* ZrSn2Se6, ultrathin sheet: rSCAN calculated bandgap energy 0.61 eV
* Fe2AsCl in #99, ultrathin sheet, 3 layers: rev-vdW-DF2 calculated bandgap energy 0.00 eV
* BiSbSeTe2 in #12, ultrathin sheet, 2 layers: HSE06@PBE calculated bandgap energy 0.69 eV
* (010) LiCoF4 surface in #14, 9.6 Å film: DFT-PBE (remark: not the ground state) calculated bandgap energy 0.16 eV
* (001) FeCo2 surface in #63, 6.1 Å film: vdW-DF-cx calculated bandgap energy 0.00 eV
* ordered Sn0.75Ge0.25Se2 in #10, ultrathin sheet, 1 layer: r2SCAN+D3(BJ) calculated bandgap energy 0.73 eV
* Ni3PtGeSi3 in #6: DFT-r2SCAN calculated bandgap energy 0.00 eV
* AgCuAs2S2 in #31: RPBE calculated bandgap energy 0.00 eV
* ZrO2, thin (001)-oriented layer, about 14 Å thick: DFT-PBE calculated bandgap energy 3.10 eV
* ZnAl2Se4 in #82: HSE06@PBE calculated bandgap energy 3.03 eV [expt.: band gap = 3.52 eV (13 K, optical energy gap)]
* (110) NaS2 surface in #122, 6.9 Å film: HSE06@PBE calculated bandgap energy 3.09 eV
* (11-20) B3As2Sb surface in #156, 5.2 Å film: WC calculated bandgap energy 0.00 eV
* BiBr3 in #12, ultrathin sheet, 2 layers: HSE06@PBE calculated bandgap energy 3.65 eV
* In3P2Sb in #119: DFT-HSE06 calculated bandgap energy 0.72 eV
* α-cristobalite SiO2 in P43212: HSE06@PBE calculated bandgap energy 7.41 eV [expt.: SiO2 (amorphous, fused silica): band gap = 9.0 eV (298 K)]
* MgCd2Zn3O6 in Cm: DFT-PBEsol calculated bandgap energy 0.47 eV
* (11-20) MgZn2Se3 surface in #156, 8.1 Å film: DFT-HSE06 calculated bandgap energy 3.20 eV
* half-Heusler GdPtBi: DFT-HSE06 calculated bandgap energy 0.00 eV
* CsScF4 in #119: DFT-PBE calculated bandgap energy 6.67 eV
* (11-20) V2MnCoSb2 surface in #160, 8.3 Å film: DFT-HSE06 (remark: doubtful) calculated bandgap energy 0.59 eV
* (010) GeSi3C3Sn surface in #8, 6.9 Å film: DFT-PBEsol calculated bandgap energy 0.00 eV
* (100) ordered MgSn0.5Si0.5N2 surface in #82, 9.4 Å film: PBE+D3 calculated bandgap energy 0.16 eV
* (10-10) 4H-SiC surface, 8.1 Å film, hydrogen-capped: AM05 calculated bandgap energy 2.67 eV [expt.: bulk SiC (4H, P63mc): band gap = 3.28 eV (300 K)]
* (11-20) anti-CdCl2-type Y2C surface, 7.1 Å film: DFT-r2SCAN calculated bandgap energy 0.00 eV [expt.: bulk Y2C (R-3m): band gap = 0 eV (metallic, no gap)]
* (11-20) ferroelectric LiTaO3 surface, 10.3 Å film: DFT-PBEsol calculated bandgap energy 3.42 eV [expt.: bulk LiTaO3 (R3c): band gap = 4.7 eV]
* CuPt-ordered InGaP2 in R3m: PBE0@PBE calculated bandgap energy 1.85 eV [expt.: band gap = 1.8 eV (spontaneously ordered sample, approximate value)]
* (001) scheelite-type AgReO4 surface, 11.3 Å film: SCAN calculated bandgap energy 2.18 eV
* (11-20) Al2CS surface in #160, 3.4 Å film: DFT-PBEsol calculated bandgap energy 1.81 eV
* (110) RuCoAl2 surface in #123, 10.3 Å film: DFT-PBE calculated bandgap energy 0.00 eV
* (100) HgTe surface in #119, 5.9 Å film: DFT (LDA) calculated bandgap energy 0.00 eV [expt.: bulk HgTe (F-43m): band gap = 0.0 eV (300 K)]
* GeO2, thin (001)-oriented layer, about 7 Å thick: WC calculated bandgap energy 0.59 eV
* Sr2MgH6 in #164: PBE0@PBE calculated bandgap energy 4.40 eV